First-principles data

[DFT (PBEsol)] HfGeSi₂O₈ (#44), under biaxial strain of +1% in the (001) plane: lattice constant a = 6.228 Å, lattice constant b = 6.459 Å, c-axis length = 5.773 Å, mass per unit volume = 6.224 g/cc, average distance from each atom to its closest neighbor = 1.816 Å, distance from silicon to the closest atom in its first coordination shell = 1.754 Å
[DFT (PBE)] wurtzite gallium nitride: V/N = 11.8 A^3/atom; vs expt.: volume = 11.52 Å³/atom (diffraction)